DFT results

Compound & Space group & Case & Functional & Remark & Result & measured \\
\hline
PdNb2S4Se2 & C2/m & +1% uniaxial strain along [010] & DFT (r2SCAN) & - & electronic density of states near the Fermi level (within about 0.2 eV) 0.168 states/eV per atom & - \\
NbW$_3$ & Pm$\bar{3}$n, cubic & - & DFT (r2SCAN) & - & electronic density of states near the Fermi level (within about 0.4 eV) 0.669 states/eV per atom; highest Γ-point phonon frequency of the simulation cell 252.9 cm^-1; mixing enthalpy (reference states: W and Nb, both in space group Pm$\bar{3}$n) 77.94 meV per atom & - \\
AlBCr$_2$ & P6$_3$/mmc, hexagonal & uniaxial strain ∥ [11$\bar{2}$0]: +1.6% & DFT-PBEsol & - & mean atomic volume 11.2 Å^3/atom & - \\
O$_4$TiZn$_2$ & P$\bar{3}$m1, trigonal & - & CAM-B3LYP & without LO-TO splitting & highest phonon wavenumber at q = 0 (without LO–TO splitting) 795 cm^-1 & O4TiZn2 (alloy, Fd-3m): highest zone-centre phonon 721 cm⁻¹ (295 K, polarized Raman) \\
W4V2CN & P-3m1 & - & DFT (r2SCAN) & - & E$_{form}$ 0.13 eV/atom & - \\
CdOSeSr & P6$_3$mc, hexagonal & - & DFT-PBEsol & - & mean atomic volume 22.5 Å^3/atom & - \\
Cd3ZnSe4 & P-43m & - & hybrid DFT (HSE06) & - & calculated band gap 1.70 eV & - \\
Co$_2$Mo & Fd$\bar{3}$m, cubic & - & DFT-PBEsol & - & electronic density of states near the Fermi level (within about 0.2 eV) 1.681 states/eV per atom; spin polarization ratio near the Fermi energy -17.58 %; G$_H$ 138.3 GPa; polycrystalline Young's modulus (Hill) 354.7 GPa; elastic stiffness coefficient c$_{11}$ 437.3 GPa; elastic stiffness coefficient c$_{12}$ 188.1 GPa & - \\
BiCl$_6$CsCu$_2$ & R$\bar{3}$, rhombohedral & uniaxial strain ∥ [0001]: -3% & DFT (LDA) & - & strain energy per atom 0.906 meV per atom; σ (uniaxial, tension positive) -0.288 GPa & - \\
CdInSbS & R3m & - & DFT (r2SCAN) & - & wavenumber of the lowest-lying optical phonon at the Brillouin zone centre (negative if imaginary) 37.02 cm^-1 & - \\
Mo$_3$Sb$_2$Ta$_3$ & R32, rhombohedral & fixed V$_3$Mo$_3$Sb$_2$ cell & DFT (r2SCAN) & - & room-temperature resistivity 18.3 micro-ohm cm & - \\
BaBiIO$_2$ & I4mm, tetragonal & - & hybrid DFT (HSE06) & - & calculated smallest direct gap 3.102 eV & - \\
InPSeSn & P3m1, trigonal & - & PET-OMAD-S+D3(BJ) (machine-learned potential) & without LO-TO splitting & highest phonon wavenumber at q = 0 (without LO–TO splitting) 308 cm^-1 & - \\
ScZrSi2As2 & P4mm & - & r2SCAN-L & - & electronic density of states near the Fermi level (within about 0.4 eV) 0.532 states/eV per atom & - \\
Cd$_3$HgSTe$_3$ & P3m1, trigonal & - & hybrid DFT (HSE06) & - & calculated band gap 0.37 eV & - \\
K3NaS2 & P-4m2 & - & r2SCAN+D4 & doubtful: it includes the strain energy of another functional's geometry & E$_{form}$ -1.24 eV/atom & - \\